Computed values

| Compound | Space group | Case | Theory | Remark | Computed VBM–CBM gap [eV] | observed |
|---|---|---|---|---|---|---|
| HfSnO4 (hafnium tin oxide) | P-4m2, No. 115 | - | GW (G0W0 from LDA) | - | 3.1 | - |
| WMoS2Se2 | P-6m2, No. 187 | uniaxial strain ∥ [1-100]: +2% | GW (G0W0 from PBE) | doubtful | 1.1 | WMoS2Se2 (alloy, P63/mmc): optical gap 1.74 eV (nanostructure, UV-Vis absorbance) |